Calculated properties

Calculations on tetragonal NiCu4Al5 [No. 123] with DFT-PBEsol yield a density of states within about 0.2 eV of the Fermi energy of 0.230 states/eV per atom.
With mBEEF, we obtain for orthorhombic ScTiIr2 [No. 65] (in the ScHfIr2 lattice) a density of states within about 0.2 eV of the Fermi energy of 0.616 states/eV per atom and an average Fermi velocity of 3.925 10⁵ m/s.
With vdW-DF3-opt1, we obtain for Pt2S2SeTe [Pm] a density of states within about 0.2 eV of the Fermi energy of 0.259 states/eV per atom.
With DFT-HSE06, we obtain for Mg4Pd2GaAl [P-6m2] a density of states within about 0.2 eV of the Fermi energy of 0.254 states/eV per atom.
With DFT (LDA), we obtain for orthorhombic ScRhCuAu [No. 47] a density of states within about 0.2 eV of the Fermi energy of 0.139 states/eV per atom.
With LDA (VWN), we obtain for tetragonal SrMgZnGa2 [No. 119] a density of states within about 0.2 eV of the Fermi energy of 0.404 states/eV per atom.
Calculations on rhombohedral TiNbMo3 [No. 160] with DFT-PBEsol yield a density of states within about 0.2 eV of the Fermi energy of 0.679 states/eV per atom, an arithmetic mean of the Voigt and Reuss shear moduli of 85.19 GPa, an aggregate Young's modulus Y (VRH) of 226.7 GPa, an elastic stiffness coefficient c11 of 329.9 GPa, an elastic stiffness coefficient c12 of 168.2 GPa and an elastic stiffness coefficient c13 of 180.0 GPa.
Calculations on tetragonal Fe2B [I4/mcm] with WC yield a density of states within about 0.2 eV of the Fermi energy of 0.795 states/eV per atom, a spin polarisation in the vicinity of the Fermi level of -19.47 % and a maximum local spin moment of 1.877 Bohr magnetons. When Fe2B (I4/mcm) is measured, the ordered moment is 1.9 μB (tetragonal CuAl2-type, for Fe).
With DFT-HSE06, we obtain for tetragonal RuPt [No. 141] a density of states within about 0.2 eV of the Fermi energy of 0.734 states/eV per atom and an average Fermi velocity of 5.989 10⁵ m/s.
Calculations on rhombohedral CaAu2Si [No. 166] with r2SCAN+SOC yield a density of states within about 0.2 eV of the Fermi energy of 0.355 states/eV per atom and an average Fermi velocity of 8.450 10⁵ m/s.
With WC, we obtain for tetragonal VRu2Si [No. 123] a density of states within about 0.2 eV of the Fermi energy of 0.699 states/eV per atom and an average Fermi velocity of 3.623 10⁵ m/s.
Calculations on CaHfP [P4/nmm] with WC yield a density of states within about 0.2 eV of the Fermi energy of 0.351 states/eV per atom.